Within LDA, ordered Hf₀.₅Ti₀.₅Si (space group P2₁/m) (-1% uniaxial strain along [010]) is found to have a lattice parameter a of 5.074 Å, a b of 3.623 Å, a lattice constant c of 6.662 Å, a D_calc of 7.661 g/cm^3, a ⟨d_NN⟩ of 2.494 Å and a minimum distance from Hf to its nearest neighbors of 2.612 Å.
Within PBEsol, CdAl₂Se₂Te₂ (space group C2) (-1.5% biaxial strain in the (001) plane) is found to have a lattice parameter a of 8.178 Å, a b of 10.99 Å, a lattice constant c of 5.937 Å, a D_calc of 4.906 g/cm^3, a ⟨d_NN⟩ of 2.501 Å and a minimum distance from Al to its nearest neighbors of 2.407 Å.
LiZnPTe₄ (space group I4̄) was studied in PET-MAD-S 1.6 (machine-learned potential), where its average volume per atom equals 31.5 Å³/atom.
Within PBE, ordered PbHf₀.₅Ti₀.₅O₃ (space group I4mm) is found to have a theoretical minimum direct energy gap of 2.799 eV.
ZnTe (space group P6₃mc) was studied in PBE, where its m_e* equals 0.08 m₀. In experiments on ZnTe (F-43m), the electron mass is 0.13 m_e.
Within rev-vdW-DF2, Pb₂AsTaO₆ (space group Pmm2) (on the lattice of Pb2SbTaO6) (remark: doubtful) is found to have a hole conductivity effective mass (directional harmonic mean) of 0.817 m₀.
Within MACE-MPA-0 (machine-learned potential), ordered BaZr₀.₅Ti₀.₅O₃ (space group P4/mmm) (-0.75% uniaxial strain along [110]) is found to have a strain energy of 0.587 meV/atom and a uniaxial stress (tension positive) of -1.760 GPa.
Within LDA (VWN), LaSb₂FeO₆ (space group R3) is found to have a maximum site-projected spin moment of 3.833 μ_B.
Within PBE+D3(BJ), ilmenite MgSnO₃ (at 5 GPa) is found to have a theoretical band-gap energy of 2.64 eV. Experimentally, MgSnO3 (phase not stated) has an optical gap of 3.38 eV (film, direct allowed, spray-deposited from 1:1 Mg:Sn solution, annealed at 500 C, Tauc plot).
In2GaP2Sb (space group P3m1) (+4.5% shear strain between [0001] and [11-20]) was studied in PBEsol, where its ⟨d_NN⟩ equals 2.495 Å, its minimum distance from P to its nearest neighbors equals 2.356 Å and its largest P–ligand distance in the first coordination shell equals 2.577 Å.
Within PBEsol, La₃FeAl₂O₉ (space group Cmmm) (+1.5% biaxial strain in the (001) plane) (remark: doubtful) is found to have an average DOS within approximately ±0.4 eV of the Fermi level of 0.182 states/eV per atom, a maximum site-projected spin moment of 3.301 μ_B and a strain energy of 12.04 meV/atom.
BaSr2MgSn2O8 (space group P-3m1) was studied in HSE06@PBE, where its theoretical minimum direct energy gap equals 3.812 eV.